Simulation summary

manganese gallium sulfide (MnGa₂S₄) (space group I4̄, tetragonal) / r2SCAN+rVV10 / elastic shear modulus 25 GPa / modulus of elasticity in tension 63 GPa
InSn₄Te₅ (space group R3̄m, rhombohedral) / r2SCAN+rVV10 / calculated band gap 0.00 eV
La₃SiSb (space group Cmmm, orthorhombic) / r2SCAN+rVV10 / bulk modulus B0 57 GPa
rhombohedral lithium metaniobate (space group R3c, rhombohedral) / DFT-r2SCAN / optical dielectric constant calculated with r2SCAN 4.90; vs experimental value: electronic permittivity = 4.5 (single crystal, at 1060 nm, square of refractive index at 1.06 um)
HfZrPt₆ (space group P4/mmm, tetragonal) / DFT-r2SCAN / formation energy from the elements -1.12 eV per atom
Y₂O₂(O₂) (space group C2/m, monoclinic) / r2SCAN+rVV10 / formation energy from the elements -3.30 eV per atom
Tb2CTe (space group P63/mmc) / DFT-r2SCAN / calculated density 8.37 g/cm3 / E_compound − E_competing phases -26 meV per atom / DOS(EF) 0.11 per eV per atom
TbCdGa (space group P6̄2m, hexagonal) / DFT-r2SCAN / formation energy from the elements -0.62 eV per atom
MgAl₂Te₄ (space group I4̄, tetragonal) / r2SCAN+rVV10 / r2SCAN phonon thermal conductivity in the a direction at 300 K from Boltzmann transport theory 4.62 W/m-K / phonon thermal conductivity along b at 300 K from r²SCAN Boltzmann transport calculations 4.62 W/m-K / c-axis phonon thermal conductivity κph at T = 300 K (Boltzmann transport equation, r²SCAN meta-GGA) 6.05 W/m-K / mean free path above which phonons carry half of the heat at 300 K (Boltzmann transport, r²SCAN) 72.9 nm / Tr(κL)/3 of the isotopically pure material at 300 K (BTE, r2SCAN functional) 5.26 W/m-K / fractional four-phonon contribution to the inverse lifetime of heat-carrying phonons at 300 K from Boltzmann transport theory at the r2SCAN level 8.8 %
Zr4AsTe5 (space group C2/m) / Eliashberg theory (on r2SCAN's linear response, with PBEsol's spin-orbit correction) / Sommerfeld coefficient γ (r2SCAN, SOC-corrected where applicable) 12.10 mJ/(mol K²) / anisotropic Eliashberg Tc with the r2SCAN functional (incl. SOC correction, if any) 2.2 K / electron-phonon interaction constant λ 0.53 / Tc from the isotropic Eliashberg equations using r2SCAN with any SOC correction applied 1.0 K / clean-limit London penetration depth (r2SCAN, with any spin-orbit correction) 114 nm / r2SCAN superconducting coherence length in the clean limit, including any spin-orbit correction 351 nm
Cd₂Zn₂Te₃Se (space group C2, monoclinic) / perturbation theory (r2SCAN) / clamped-ion permittivity ε∞ used for AMSET transport calculations 7.5
Rb₂TeSe₄ (space group C2/m, monoclinic) / r2SCAN+rVV10 / calculated density 4.57 g/cm3 / E_compound − E_competing phases -26 meV per atom / E_coh 2.89 eV per atom
NaSr7Ru2O12 (space group R32) / DFT-r2SCAN / bulk modulus B0 105 GPa
tungsten hemiboride (W₂B) (space group I4/mcm, tetragonal) / DFT-r2SCAN / calculated density 17.09 g/cm3 / E_compound − E_competing phases -13 meV per atom / E_coh 7.64 eV per atom / DOS(EF) 0.54 per eV per atom; vs experimental value: density = 17.09 g/cm³
Sc3CuGa2 (space group P-3m1) / DFT-r2SCAN / clean-limit London penetration depth (r2SCAN, with any spin-orbit correction) 86 nm / r2SCAN superconducting coherence length in the clean limit, including any spin-orbit correction 3025 nm / λ × mean-squared phonon energy from r2SCAN (SOC correction included, if any) 92 meV² / logarithmic average phonon frequency ω_log in r2SCAN, including any spin-orbit correction 9.8 meV
chalcopyrite magnesium silicon arsenide (space group I4̄2d, tetragonal) / HSEsol / ε(0) 10.6
Y5AlTe4 (space group I4/m) / DFT-r2SCAN / calculated density 5.58 g/cm3 / E_compound − E_competing phases 12 meV per atom / E_coh 4.68 eV per atom / DOS(EF) 0.37 per eV per atom
PbMg₂O₄ (space group Imma, orthorhombic) / DFT-HSE06 / HSE06 maximum zone-center phonon frequency without the non-analytical term correction 620 cm⁻¹ / band strength A of the most intense infrared absorption with the HSE06 hybrid functional 1141 km/mol per formula unit / total IR intensity per unit volume (HSE06) 49.08 km/mol per Å³ / relative contribution of the most intense peak to the total infrared intensity at the HSE06 level 27 % / wavenumber of the most intense infrared band calculated with HSE06 376 cm⁻¹
HfTiN₂ (space group R3̄m, rhombohedral) / DFT-r2SCAN / root mean square Fermi velocity 7.12 10⁵ m/s / plasma frequency ωp along a 7.31 eV / ωp (E ∥ b) 7.31 eV / plasma frequency for light polarized along c 6.27 eV
Mg₄ZnO₅ (space group C2/m, monoclinic) / DFT-HSE06 / calculated minimum direct band gap 5.83 eV
Mg₂ZnS₃ (space group Cmc2₁, orthorhombic) / r2SCAN+rVV10 / magnetic moment per atom 0.00 μ_B/atom
Li2SrGeS4 (space group I-42m) / DFT-HSE06 / calculated minimum direct band gap 3.24 eV / calculated band gap in the presence of spin-orbit coupling 3.24 eV; vs experimental value: band gap = 3.75 eV (tetragonal), band gap = 3.75 eV (powder, optical absorption edge)
MnCo (space group Pm3̄m, cubic) / r2SCAN+rVV10 / V/N 11.3 Å3/atom
Ti₂ReHg (space group P4/mmm, tetragonal) / the Boltzmann equation for a metal (r2SCAN, scaled by Ziman's formula, with PBEsol's spin-orbit correction) / r2SCAN Ziman electron-phonon resistivity at 77 K, SOC-corrected where applicable 4.99 μΩ cm
CuMgInTe₃ (space group C222₁, orthorhombic) / DFT-HSE06 / calculated minimum direct band gap 1.52 eV / calculated band gap in the presence of spin-orbit coupling 1.29 eV / calculated density 5.13 g/cm3 / E_compound − E_competing phases 12 meV per atom
kagome-staircase nickel orthovanadate, temperature: 300 / Boltzmann equation in r2SCAN+U+rVV10 (remark: without scattering by spins) / isotropic average of κph (300 K, r²SCAN+U including dispersion interactions) 13.9 W/m-K / minimum over directions of the lattice thermal conductivity κl at 300 K from Boltzmann transport using r2SCAN with a Hubbard U correction 11.79 W/m-K / lattice thermal conductivity anisotropy κ_max/κ_min at 300 K (r2SCAN+U, BTE) 1.29
Mg₂RuSi₂ (space group Immm, orthorhombic) / DFT-r2SCAN / V/N 16.3 Å3/atom
Ti₂CAs (space group P6₃/mmc, hexagonal) / r2SCAN, from the Fermi surface / direction-averaged plasma frequency 4.17 eV
Ti3Co4Zn (space group R-3m) / G0W0 from r2SCAN / excited-electron lifetime at 2 eV from one-shot GW 7.8 fs / inelastic mean free path of electrons at 2 eV from one-shot GW 1.2 nm / inelastic mean free path of electrons at 5 eV from one-shot GW 0.9 nm / inelastic lifetime τ of 2 eV holes in the G0W0 approximation 8.0 fs / hot-hole inelastic mean free path λh at 2 eV from one-shot GW 0.96 nm
olivine-type Mn2SiS4 (space group Pnma) / HSEsol / calculated band gap 2.39 eV
Fe₃Co₄Ge (space group P4/mmm, tetragonal) / Meep, on r2SCAN / dense L/S contrast of the mask 96.3 % / best focus (BF) difference between two pitches on the photomask 5.9 nm
Sc₃Te₂Se₂ (space group C2/m, monoclinic) / DFT-r2SCAN / V/N 25.5 Å3/atom